Simulation summary

Task: estimate the GGA-PBE result for a tetragonal Pb3SSeTe(100) slab (I4mm) (4.4 Å thin film).
Answer: EA 3.49 eV

Task: estimate the GGA-PBEsol result for RbInTe<sub>2</sub>(101) surface (I4/mcm) (8.5 Å thin film).
Answer: surface formation energy 0.33 J/m^2

Task: estimate the rigid-ion Morse (force field) result for ZnSiO<sub>3</sub> (R3c).
Answer: V/N 8.9 Å³/atom
As measured, ZnSiO3 (C2/c) has a volume of 11.05 Å³/atom (diffraction).

Q: What does GGA-PBEsol give for LiNiO<sub>2</sub>(100) surface (C2/m) (9.5 Å thin film)?
A: The avg. NN distance r<sub>NN</sub> is 1.896 Å, the slab thickness d between the centres of the outermost atoms is 9.029 Å and the minimum atomic pair distance r<sub>min</sub> is 1.817 Å.

Task: estimate the PBE+D3(BJ) result for a neutral vacancy on the S sublattice (V<sub>S</sub>) in WSTe (P-6m2) (24-atom simulation cell).
Answer: mean outward NN displacement Δr around the defect -0.019 Å and max. displacement of host atoms 0.041 Å

Q: What does DFT-LDA give for CoNiAsP (Pmm2)?
A: The computed E<sub>gap</sub> is 0.00 eV.

Task: estimate the GGA-PBE result for Fe4Mn2CoPt (P4/mmm).
Answer: electronic density of states near the Fermi level (within about 0.4 eV) 1.136 states/eV per atom, spin polarization around the Fermi energy 5.71 %, maximum site-projected spin moment 2.576 μ_B and mixing energy relative to Fe<sub>4</sub>Co<sub>3</sub>Pt and Fe<sub>4</sub>Mn<sub>3</sub>Pt in the P4/mmm structure 13.22 meV per atom

Q: What does vdW-DF-cx give for the neutral N interstitial (N<sub>i</sub>) in Co<sub>2</sub>NiSi<sub>6</sub> (P-3m1) (36-atom supercell, elemental reference states) (remark: doubtful: it includes the strain energy of another functional's geometry)?
A: The E<sub>f</sub> is 1.25 eV.

Q: What does SCAN give for ordered Al<sub>0.75</sub>Ga<sub>0.25</sub>Sb (P-43m) (remark: doubtful: it includes the strain energy of another functional's geometry)?
A: The mixing energy relative to GaSb and AlSb in the F-43m structure is 3.086 meV per atom.

Q: What does SevenNet-0 (machine-learned potential) give for a neutral vacancy on the Ru sublattice (V<sub>Ru</sub>) in TiRuO<sub>4</sub> (P-42<sub>1</sub>m) (24-atom supercell, elemental reference states)?
A: The E<sub>f</sub> is 3.51 eV.

Q: What does r²SCAN give for NiAl(11-20) surface (R-3m) (4.1 Å thin film)?
A: The surface formation energy is 1.99 J/m^2.

Q: What does HSE give for a neutral Zr interstitial (Zr<sub>i</sub>) in ordered PbZr<sub>0.5</sub>Ti<sub>0.5</sub>O<sub>3</sub> (P4mm) (30-atom simulation cell)?
A: The computed widest gap in the density of states around E<sub>F</sub> is 1.843 eV and the computed HOMO-LUMO energy gap ΔE<sub>HL</sub> is 0.447 eV.

Task: estimate the GGA-PBEsol result for a neutral O vacancy (next to 1 Mn and 3 V) in Li2MnV3O8 (R3) (28-atom cell).
Answer: total magnetic moment per cell 16 μ_B and maximum site-projected spin moment 4.115 μ_B

Task: estimate the DFT-LDA result for ordered CoGa<sub>0.5</sub>Al<sub>0.5</sub> (P4/mmm).
Answer: computed E<sub>gap</sub> 0.00 eV

Q: What does GGA-PBEsol give for Bi replacing Se (Bi<sub>Se</sub>) in a sheet of ordered AlTe<sub>0.5</sub>Se<sub>0.5</sub> (1-in-9 replacement) (remark: doubtful)?
A: The EA is 4.99 eV.

Q: What does HSE06@PBE give for α-GeTe(11-20) surface (R3m) (12.7 Å thin film)?
A: The EA is 3.96 eV.
In the lab, GeTe (R3m) shows an electron affinity of 4.2 eV (2e+20 carriers per cm³, from Al-Al2O3-GeTe junction, tunnelling).